Computed values

[PBEsol] Ba2Se6WZn in Fm-3m: formation energy = -0.87 eV/atom
[optB88-vdW] 1T-tantalum disulfide in P-3m1, +1.2% strain applied along the [11-20] axis (remark: without LO-TO splitting): highest zone-center phonon frequency = 365 cm-1; vs experiment: unstrained TaS2 (2H, P63/mmc): highest zone-centre phonon = 404 cm⁻¹ (single crystal, 300 K, Raman spectroscopy)
[HSE06] IrMgPtSc in P4mm: density of states within about 0.2 eV of the Fermi level = 0.219 states/eV per atom
[rSCAN] As4Cl4S3Se in Cm (remark: doubtful: it includes the strain energy of another functional's geometry): energy of mixing from AsSCl and AsSeCl in the P21/m structure = -14.98 meV/atom
[SevenNet-0 (machine-learned potential)] ordered Hf0.75Ti0.25O2 in C2/m, (001) in-plane biaxial strain of -2.4%: volume = 12.0 Å³/atom
[LDA] SnGePb in P3m1: lowest optical phonon at the zone centre (negative if imaginary) = 17.29 cm⁻¹
[LAK] ordered Mg0.75Cd0.125Zn0.125 in I4/mmm: density of states within about 0.2 eV of the Fermi level = 0.347 states/eV per atom
[PBEsol0+SOC] Hg4SSeTe2 in I-42m, -2.4% strain applied along the [110] axis: volume = 29.5 Å³/atom
[CAM-B3LYP] wolframite indium niobate, sheared by +3% between the [100] and [010] axes: calculated band gap = 8.07 eV
[MACE-MPA-0 (machine-learned potential)] Ir2MnSc2Sn in P-3m1: elastic constant C44 = 35.70 GPa, Poisson's ratio (Hill average) = 0.331, longitudinal speed of sound in a polycrystal = 4.087 km/s, transverse speed of sound in a polycrystal = 2.054 km/s, elastic Debye temperature = 266.3 K
[mBEEF] In2SSn in I-42d, +0.75% strain applied along the [110] axis: energy relative to the unstrained cell = 0.246 meV/atom, uniaxial stress, positive in tension = 0.390 GPa
[PET-MAD-S 1.6 (machine-learned potential)] Ag2MgSc3 in P4/mmm (remark: without LO-TO splitting): highest zone-center phonon frequency = 262 cm-1